DFT results

hybrid DFT (HSE06) gives a (11-20)-oriented surface of PbSnTe2 (space group #166) (9.0-Å-thick slab) an electron affinity of 3.8 eV.
DFT-PBEsol gives a (001)-oriented surface of TiSe (titanium monoselenide) (space group #62) (9.3-Å-thick slab) a work function of 4.0 eV.
DFT (LDA) gives Hg2SSe (space group #156) (remark: doubtful: it includes the strain energy of another functional's geometry) a formation energy of -0.2 eV/atom.
DFT (LDA) gives Cu2OSe (space group #5) a density of states within about 0.4 eV of the Fermi level of 0.385 states/eV per atom.
DFT-PBE gives a (100)-oriented surface of AsIn5P4 (space group #44) (6.4-Å-thick slab) an electron affinity of 4.5 eV.
DFT-PBE predicts that O4TiZr (space group #14) has a density of 4.768 g/cm³, a mean distance to the nearest neighbour of 1.984 Å, a lattice constant a of 5.663 Å, a lattice constant b of 4.788 Å, a lattice constant c of 5.677 Å and a β of the conventional cell of 113.2 °. Measurements on O4TiZr (orthorhombic, Pbcn) find a density of 5.06 g/cm³.
DFT-PBEsol predicts that W_Hf in HfSi4Ti (space group #22) (site fraction 1/6) (remark: doubtful: it includes the strain energy of another functional's geometry) has a substitution energy of 0.4 eV.
DFT-PBE gives an atomically thin sheet of HfPt3S3Se2Te3 (remark: doubtful) a work function of 4.6 eV.
DFT (LDA) predicts that Al_Ge in a sheet of GeSe2 (germanium diselenide) (25% Al doping) has a work function of 5.0 eV.
optB88-vdW gives HfZr2Ti3N6 (space group C2/m) (remark: doubtful: it includes the strain energy of another functional's geometry) a formation energy of -2.1 eV/atom.
PET-MAD-S 1.6 (machine-learned potential) gives the (10-10) surface of wurtzite ZnO (space group P63mc) (14.2 Å film) a surface energy of 1.1 J/m2.
PBE+D3(BJ) predicts that an atomically thin sheet of MoSSe (space group #164) (2-layer-thick film) (remark: doubtful) has an ionization potential of 5.8 eV.
optB88-vdW gives the (110) surface of Nb2Mo3 (space group C2/m) (12.7 Å film) (remark: doubtful: it includes the strain energy of another functional's geometry) a surface energy of 3.0 J/m2.
DFT (r2SCAN) predicts that a (010)-oriented surface of As4NbTa (space group #8) (8.4-Å-thick slab) has a mean distance to the nearest neighbour of 2.560 Å, a distance between the film's outermost nuclei of 7.104 Å and a shortest distance between two atoms of 2.450 Å.
DFT-PBEsol predicts that a (010)-oriented surface of LiTaO3 (lithium tantalate) (space group #63) (15.1-Å-thick slab) has a calculated band gap of 0.0 eV. When bulk LiTaO3 (R3c) is measured, the band gap is 4.8 eV (powder, UV-vis diffuse reflectance).
r2SCAN+rVV10 gives an atomically thin sheet of MoReS4 (space group #8) (1 monolayer) a work function of 4.7 eV.